CoCuNa4F8 (I4/mcm)
functional: PBE+U
lattice constant a: 5.668 Å
lattice constant c: 23.86 Å

CdI2-type VTe2
functional: PBE+D3(BJ)
lattice constant a: 3.571 Å
lattice constant c: 6.329 Å
density: 7.274 g/cm³
mean distance to the nearest neighbour: 2.673 Å
shortest distance from Te to its first shell of neighbours: 2.673 Å
longest distance from Te to its first shell of neighbours: 2.673 Å
measured: a = 3.689, c = 6.405 Å (CdI2 type)

ZnSiO3 (R32), +2% biaxial strain in the (0001) plane
functional: PBEsol
lattice constant a: 5.015 Å
lattice constant c: 12.64 Å
density: 5.119 g/cm³
mean distance to the nearest neighbour: 1.853 Å
shortest distance from O to its first shell of neighbours: 1.804 Å
longest distance from O to its first shell of neighbours: 1.970 Å
measured: unstrained ZnSiO3 (amorphous): density = 3.86 g/cm³ (glass)

Cd5HgS3Te3 (P3m1)
functional: r²SCAN
lattice constant a: 4.402 Å
lattice constant c: 21.66 Å
density: 5.674 g/cm³
mean distance to the nearest neighbour: 2.626 Å
shortest distance from S to its first shell of neighbours: 2.541 Å
longest distance from S to its first shell of neighbours: 2.646 Å

Si5Ge2Sn3 (R3m)
functional: PBEsol
lattice constant a: 4.080 Å
lattice constant c: 50.74 Å
density: 4.371 g/cm³
mean distance to the nearest neighbour: 2.460 Å
shortest distance from Ge to its first shell of neighbours: 2.459 Å
longest distance from Ge to its first shell of neighbours: 2.648 Å

Al6NiCu2Ru3 (Cmmm), -3.6% uniaxial strain along [010]
functional: r²SCAN
lattice constant a: 4.302 Å
lattice constant b: 12.37 Å
lattice constant c: 5.731 Å
density: 7.087 g/cm³
mean distance to the nearest neighbour: 2.494 Å
shortest distance from Ru to its first shell of neighbours: 2.474 Å

gamma-WO3, +1.5% biaxial strain in the (001) plane
functional: PBE
lattice constant a: 7.858 Å
lattice constant b: 7.666 Å
lattice constant c: 7.686 Å
density: 6.652 g/cm³
mean distance to the nearest neighbour: 1.811 Å
shortest distance from O to its first shell of neighbours: 1.793 Å
measured: WO3 (monoclinic, P21/c): a = 7.297, b = 7.528, c = 7.68 Å (powder, P21/n setting, XRD Rietveld refinement, on the paper's own axes); unstrained WO3 (monoclinic, P21/c): density = 7.2 g/cm³

MoVN2 (P-6m2), -1.5% biaxial strain in the (0001) plane
functional: PBEsol
lattice constant a: 2.738 Å
lattice constant c: 11.00 Å
density: 8.132 g/cm³
mean distance to the nearest neighbour: 2.077 Å
shortest distance from N to its first shell of neighbours: 2.036 Å
longest distance from N to its first shell of neighbours: 2.154 Å

Pd3IrSi4 (Pm), at 8 GPa
functional: PBE
lattice constant a: 5.504 Å
lattice constant b: 3.412 Å
lattice constant c: 6.080 Å
density: 9.072 g/cm³
mean distance to the nearest neighbour: 2.412 Å
mean distance from the Ir site to its 6 nearest neighbours: 2.447 Å

GaAl2As3 (I-4m2)
functional: LDA
lattice constant a: 3.987 Å
lattice constant c: 16.88 Å
density: 4.312 g/cm³
mean distance to the nearest neighbour: 2.438 Å
shortest distance from Al to its first shell of neighbours: 2.437 Å
longest distance from Al to its first shell of neighbours: 2.441 Å

Hf5ZrN6 (P-6m2)
functional: r²SCAN
lattice constant a: 3.142 Å
lattice constant c: 16.28 Å
density: 12.74 g/cm³
mean distance to the nearest neighbour: 2.260 Å
shortest distance from Hf to its first shell of neighbours: 2.251 Å
longest distance from Hf to its first shell of neighbours: 2.266 Å

SnZrPb2O6 (Cm)
functional: PBEsol
lattice constant a: 8.276 Å
lattice constant b: 8.204 Å
lattice constant c: 4.161 Å
density: 8.469 g/cm³
mean distance to the nearest neighbour: 2.106 Å
β of the conventional cell: 90.94 °

ZnPbTe2 (R-3m)
functional: r²SCAN
lattice constant a: 4.296 Å
lattice constant c: 21.62 Å
density: 7.611 g/cm³
mean distance to the nearest neighbour: 2.994 Å
shortest distance from Zn to its first shell of neighbours: 2.915 Å
longest distance from Zn to its first shell of neighbours: 2.915 Å

NbTe4 (P4/mcc)
functional: PBE
lattice constant a: 6.614 Å
lattice constant c: 6.937 Å
density: 6.603 g/cm³
mean distance to the nearest neighbour: 2.903 Å
measured: a = 6.499, c = 6.837 Å (tP10 subcell, subcell of the true structure)

rutile NbO2 (P42/mnm)
functional: PBE
lattice constant a: 4.963 Å
lattice constant c: 2.919 Å
density: 5.770 g/cm³
mean distance to the nearest neighbour: 2.031 Å
measured: a = 4.84 Å (rutile), density = 5.9 g/cm³ (rutile type)

RuZrSr2O6 (P4/mbm), -1% uniaxial strain along [110]
functional: LDA
lattice constant a: 5.511 Å
lattice constant c: 8.104 Å
density: 6.256 g/cm³
mean distance to the nearest neighbour: 2.095 Å
shortest distance from Zr to its first shell of neighbours: 2.027 Å
longest distance from Zr to its first shell of neighbours: 2.068 Å

Al4Ga3PAs6 (Cm), -2% biaxial strain in the (100) plane
functional: PBE
lattice constant a: 13.51 Å
lattice constant b: 3.955 Å
lattice constant c: 11.86 Å
density: 4.199 g/cm³
mean distance to the nearest neighbour: 2.428 Å
shortest distance from As to its first shell of neighbours: 2.442 Å

hcp Cd (P63/mmc), -4.5% biaxial strain in the (0001) plane
functional: PBEsol
lattice constant a: 2.795 Å
lattice constant c: 5.845 Å
density: 9.443 g/cm³
mean distance to the nearest neighbour: 2.795 Å
shortest distance from Cd to its first shell of neighbours: 2.795 Å
measured: unstrained Cd (hexagonal close-packed, P63/mmc): a = 2.979, c = 5.617 Å; unstrained Cd (hexagonal, P63/mmc): density = 8.65 g/cm³ (298 K)

Cd4SSe2Te (Pm), +1.5% uniaxial strain along [010]
functional: PBE
lattice constant a: 7.179 Å
lattice constant b: 4.480 Å
lattice constant c: 7.585 Å
density: 5.222 g/cm³
mean distance to the nearest neighbour: 2.652 Å
shortest distance from Te to its first shell of neighbours: 2.807 Å

AlGa2Sb3 (Imm2)
functional: PBE
lattice constant a: 4.403 Å
lattice constant b: 13.19 Å
lattice constant c: 6.207 Å
density: 4.899 g/cm³
mean distance to the nearest neighbour: 2.690 Å

Al2AsSb (Cm), Cm order with 61% unlike pairs
functional: PBE
lattice constant a: 21.93 Å
lattice constant b: 4.228 Å
lattice constant c: 7.322 Å
density: 3.902 g/cm³
mean distance to the nearest neighbour: 2.541 Å
β of the conventional cell: 109.5 °

VWNb2O8 (C2/m), -0.8% biaxial strain in the (100) plane
functional: PBE
remark: not the ground state
lattice constant a: 9.806 Å
lattice constant b: 5.809 Å
lattice constant c: 4.802 Å
density: 6.661 g/cm³
mean distance to the nearest neighbour: 1.987 Å
shortest distance from O to its first shell of neighbours: 1.967 Å

In2GaAl3N6 (Cm), -0.75% biaxial strain in the (001) plane
functional: PBEsol
lattice constant a: 11.94 Å
lattice constant b: 3.221 Å
lattice constant c: 7.758 Å
density: 5.345 g/cm³
mean distance to the nearest neighbour: 1.938 Å
shortest distance from N to its first shell of neighbours: 1.867 Å

Al6Cu3Mn2Re (C2/m), +3% uniaxial strain along [001]
functional: PBE
lattice constant a: 12.14 Å
lattice constant b: 4.051 Å
lattice constant c: 7.845 Å
density: 6.561 g/cm³
mean distance to the nearest neighbour: 2.593 Å
shortest distance from Mn to its first shell of neighbours: 2.580 Å